[PBE+D3(BJ)] Mo₃ReS₈ in Cm: formation energy per atom = -0.87 eV atom⁻¹
[DFT-PBE] RuAl₂ in P3̄m1, (101̄0)-oriented surface, film thickness 4.9 Å: near-Fermi-level density of states (DOS, window half-width ≈ 0.2 eV) = 0.630 states/eV per atom
[DFT-PBE] Mg₂PCl in P3m1, (112̄0)-oriented surface, film thickness 4.0 Å: average nearest-neighbor distance = 2.468 Å, slab thickness between the outermost nuclei = 2.259 Å, shortest interatomic distance = 2.448 Å
[rVV10] PbCdTe₂ in P6₃mc, ultrathin sheet, 3L: average nearest-neighbor distance = 2.930 Å, height difference Δz between the highest and lowest atoms = 22.72 Å, average interlayer distance d = 8.498 Å
[PBE0@PBE] Na2SiO3 in Cmc21: calculated band-gap energy = 6.45 eV
[DFT-PBEsol] ScGa₂Al₃N₆ in Cm: a-axis length = 11.61 Å, cell length b = 3.198 Å, lattice parameter c = 7.571 Å
[DFT-PBE] β-Sn₃N₄, (0001)-oriented surface, film thickness 3.5 Å: average nearest-neighbor distance = 2.037 Å, slab thickness between the outermost nuclei = 3.038 Å, shortest interatomic distance = 2.022 Å
[rVV10] AlBN₂ in Amm2: volume = 11.1 Å^3/atom
[PET-OMAD-S (machine-learned potential)] Ag3Al in I4/mmm, (100) surface, 4.0 Å film: surface energy = 1.19 J/m²
[PBE+D3(BJ)] 3R-NbSe2 in R3m, sheet, 3 layers: energy of cleavage = 0.64 J/m²
[DFT-PBE] Sc₃Al₂N₅ in Immm: a-axis length = 3.069 Å, cell length b = 4.425 Å, lattice parameter c = 15.34 Å, calculated density = 4.127 g cm⁻³, average nearest-neighbor distance = 2.135 Å, shortest interatomic distance = 2.095 Å
[DFT-PBE] orthorhombic GeS, ultrathin sheet, 2L: hole effective mass mh* harmonically averaged over directions = 1.485 mₑ
[DFT-PBE] TaNb₂CN₂ in Imm2 (remark: doubtful: it includes the strain energy of another functional's geometry): formation energy per atom = -1.02 eV atom⁻¹
[HSE06@PBE] m-HfO₂: calculated smallest direct gap = 5.972 eV; vs experimental value: smallest direct gap = 5.61 eV (monoclinic, powder, 300 K, diffuse reflectance)
[optB88-vdW] YInGa₃Al₃N₈ in Pm (remark: doubtful): hole effective mass mh* harmonically averaged over directions = 1.157 mₑ
[PBE+D3(BJ)] MgZn₂Si₂GeP₆ in Cm (remark: doubtful: it includes the strain energy of another functional's geometry): alloy formation enthalpy from the P31m parent compounds Mg₃Si₂GeP₆ and Zn₃Si₂GeP₆ = 4.812 meV atom⁻¹
[DFT-PBEsol] Fe in Fm3̄m, neutral H interstitial defect, supercell size: 27 atoms: near-Fermi-level density of states (DOS, window half-width ≈ 0.4 eV) = 1.557 states/eV per atom, degree of spin polarisation around EF = -0.09 %
[DFT-PBE] RbYCdAs2 in Cmc21, (010) surface, 7.5 Å film (remark: doubtful: it includes the strain energy of another functional's geometry): surface energy = 0.84 J/m²
[DFT (r2SCAN)] delta-HfN, O substitutional on N, 1 of 27 replaced: near-Fermi-level density of states (DOS, window half-width ≈ 0.4 eV) = 0.286 states/eV per atom
[revTPSS] SiO₂, (0001) surface slab, ≈9-Å-thick layer: conduction band minimum below the vacuum level = 4.59 eV
[PET-OMat-S+D3(BJ) (machine-learned potential)] Ga₂In₆SbAs₇ in Amm2: formation energy per atom = -0.17 eV atom⁻¹
[HSE06@PBE] SnGe2O6 in C2/c, (001) surface, 7.9 Å film: calculated band-gap energy = 2.67 eV
[LAK] Ga₅PAs₄ in R3m, (112̄0)-oriented surface, film thickness 6.0 Å (remark: doubtful: it includes the strain energy of another functional's geometry): surface energy = 0.77 J/m²
[PW91] TaTe₄ in C2/c, Bi substitutional on Ta, 1 of 6 replaced (remark: doubtful: it includes the strain energy of another functional's geometry): substitutional energy = 1.93 eV